Cs$_{2}$ScI$_{5}$ [P4/mmm]
functional: DFT (r2SCAN)
shear modulus (VRH average): 4.25 GPa
polycrystalline Young's modulus (Hill): 11.04 GPa
single-crystal elastic constant C11: 17.68 GPa
single-crystal elastic constant C12: 1.46 GPa
single-crystal elastic constant C13: 4.13 GPa

MgFeSn$_{2}$O$_{6}$ [R3]
functional: optB86b-vdW
computed E$_{g}$: 0.00 eV

SbOBr [P4/nmm], +1.5% biaxial strain in the (001) plane
functional: vdW-DF-cx
remark: doubtful: it relaxed to a cell whose proportions differ from the given one's by over 8%
computed E$_{g}$ (direct): 1.536 eV

WIr2Co [Ama2]
functional: DFT (LDA)
formation energy from the elements: -0.29 eV per atom

sodium indium bismuth iodide Na2InBiI6 [R3]
functional: PBEsol+D3(BJ)
computed E$_{g}$: 1.67 eV

Cr2N [I41/amd]
functional: PET-OMat-S (machine-learned potential)
cell volume per atom: 9.7 A^3/atom
experiment: Cr2N (P-31m): volume = 9.97 Å³/atom (diffraction)

PbNi$_{2}$F$_{6}$ [P$\bar{3}$1m]
functional: WC
total magnetic moment per atom: 0.44 Bohr magnetons per atom

SrOsFeO$_{6}$ [P$\bar{3}$1m]
functional: DFT-PBEsol
remark: not the ground state
a: 5.101 Å
lattice constant c: 10.52 Å
ρ$_{calc}$: 6.021 g cm⁻³
mean nearest-neighbour (NN) spacing: 1.960 Å

ZnSiO$_{3}$ ilmenite, +1% biaxial strain in the (10-10) plane
functional: hybrid DFT (HSE06)
lattice constant c: 13.97 Å
ρ$_{calc}$: 5.148 g cm⁻³
mean nearest-neighbour (NN) spacing: 1.814 Å
shortest Zn–neighbor distance in the first coordination shell: 1.977 Å
longest Zn bond length in the first coordination shell: 1.996 Å
out-of-plane strain ε$_{⊥}$ for the (10$\bar{1}$0) orientation: -0.638 %
experiment: unstrained ZnSiO3 (ilmenite, R-3): a = 4.746, c = 13.757 Å, density = 5.253 g/cm³ (X-ray density, powder X-ray diffraction)

Nb$_{4}$Mo$_{2}$Si$_{3}$Ge [Immm]
functional: DFT-PBEsol
cell volume per atom: 15.3 A^3/atom

Al$_{3}$Sc$_{2}$In$_{2}$N$_{7}$ [I4/mmm], -0.75% biaxial strain in the (001) plane
functional: DFT (r2SCAN)
out-of-plane strain ε$_{⊥}$ for the (001) orientation: 0.606 %

Co7Sn [Fm-3m]
functional: OFR2
remark: doubtful: it includes the strain energy of another functional's geometry
formation energy from the elements: 0.14 eV per atom